DFT-LDA gives monoclinic HfO2 (space group C2/m, monoclinic) a computed band gap E_g of 4.85 eV. In experiments on HfO2 (phase not stated), the band gap is 5.8 eV.

PBE+D3(BJ) predicts that hexagonal B4N3As (space group P-6m2, hexagonal) has a computed band gap E_g of 0.40 eV.

AM05 predicts that TiB (space group Pnma) (-0.8% biaxial strain in the (001) plane) has a computed band gap E_g of 0.00 eV. When unstrained TiB (Pnma) is measured, the band gap is 0 eV (a metal, no gap).

HSEsol gives monoclinic ordered YSc0.75Al0.25N2 (space group P2/m, monoclinic) a computed band gap E_g of 0.97 eV.

PBE+D2 gives 3R-MoS2 (space group R3m) (-1% biaxial strain in the (0001) plane) a computed band gap E_g of 0.79 eV.

DFT (PBEsol) predicts that Fe2P (space group P-62m) (spins ferromagnetic) has a computed band gap E_g of 0.00 eV. Experiment gives Fe2P (P-62m) a band gap of 0 eV (metallic, no gap).

SCAN gives monoclinic ordered Ta0.75Nb0.25N (space group C2/c, monoclinic) a computed band gap E_g of 0.00 eV.

B3LYP gives zinc-blende GaAs a computed band gap E_g of 1.49 eV. In experiments on it, the band gap is 1.35 eV (cubic).

PBE+D3(BJ) predicts that hcp Zn (space group P63/mmc) (at 8 GPa) has a computed band gap E_g of 0.00 eV. When Zn (P63/mmc) at ambient pressure is measured, the band gap is 0 eV (a metal, no gap).

DFT (r2SCAN) predicts that trigonal Ge3N4 (space group P31c, trigonal) has a computed band gap E_g of 2.71 eV.

DFT (PBEsol) gives LaZrNO2 (space group I212121) a computed band gap E_g of 2.20 eV. Measurements on LaZrNO2 (Pnma) find a band gap of 2.8 eV.

PBE0 gives trigonal ordered Cd0.5Mg0.5S0.75Se0.25 (space group P3m1, trigonal) a computed band gap E_g of 3.62 eV.

HSE03 predicts that trigonal Ga6PAs2Sb3 (space group P3m1, trigonal) (remark: doubtful: the step to a band edge, which was taken from another method's bands, may not hold here) has a computed band gap E_g of 0.00 eV.

LDA (VWN) predicts that tetragonal SrSnBi2 (space group I4/mmm, tetragonal) has a computed band gap E_g of 0.00 eV.

DFT-LDA gives hexagonal Au2Al (space group P63/mmc, hexagonal) a computed band gap E_g of 0.00 eV. Experimentally, Au2Al (phase not stated) has a band gap of 0 eV (metallic, no gap).

hybrid DFT (HSE06) predicts that trigonal ordered Ge0.5Si0.5P (space group P3m1, trigonal) has a computed band gap E_g of 1.53 eV.

GFN1-xTB (tight binding) gives trigonal ZrPt2Se6 (space group P-3m1, trigonal) (remark: doubtful: it relaxed to a cell whose proportions differ from the given one's by over 8%) a computed band gap E_g of 0.00 eV.

GW (G0W0 from PBE) gives monoclinic ordered Hf0.5Zr0.5GeO4 (space group P2, monoclinic) a computed band gap E_g of 5.55 eV.

DFT (PBEsol) gives Hf4ZrC5 (space group R-3m) (-1% biaxial strain in the (0001) plane) a computed band gap E_g of 0.00 eV.

revTPSS predicts that HfSnO4 (space group Pmn21) (at 20 GPa) has a computed band gap E_g of 3.55 eV.

TPSS predicts that orthorhombic GeSe has a computed band gap E_g of 0.90 eV. When it is measured, the band gap is 1.1 eV (orthorhombic distorted rocksalt).

DFT-LDA gives CsCl-type TlI a computed band gap E_g of 1.04 eV. In the lab, TlI (Cmcm) shows a band gap of 2.79 eV.

HSE06@PBE predicts that orthorhombic ordered Mg0.25Cd0.25Zn0.5S (space group Amm2, orthorhombic) has a computed band gap E_g of 2.92 eV.

HSE06@PBE gives trigonal ordered SnS0.5Se1.5 (space group P-3m1, trigonal) (P-3m1 order with 12% unlike pairs) a computed band gap E_g of 1.04 eV.

DFT-LDA predicts that NiSi3P4 (space group I-42m) has a computed band gap E_g of 0.27 eV.

HSE06@PBE gives PbZnS2 (space group P3m1) a computed band gap E_g of 1.52 eV.

DFT (PBEsol) gives Pb3In2O6 (space group I4/mmm) a computed band gap E_g of 1.21 eV.

rSCAN predicts that trigonal CoZnTe2 (space group P-3m1, trigonal) (+1.5% uniaxial strain along [11-20]) has a computed band gap E_g of 0.00 eV.

DFT (PBEsol) gives monoclinic SnSi5C6 (space group Cm, monoclinic) a computed band gap E_g of 0.80 eV.

GW (G0W0 from PBEsol) gives rhombohedral ordered Mg0.5Hg0.5S (space group R3m, rhombohedral) (-2.4% uniaxial strain along [11-20]) a computed band gap E_g of 1.51 eV.

hybrid DFT (HSE06) predicts that tetragonal ordered MgS0.5Se0.5 (space group P-4m2, tetragonal) has a computed band gap E_g of 3.86 eV.

DFT (r2SCAN) predicts that ScN (space group P63/mmc) (started as NiAs type) has a computed band gap E_g of 0.41 eV. As measured, ScN (Fm-3m) has a band gap of 0.9 eV.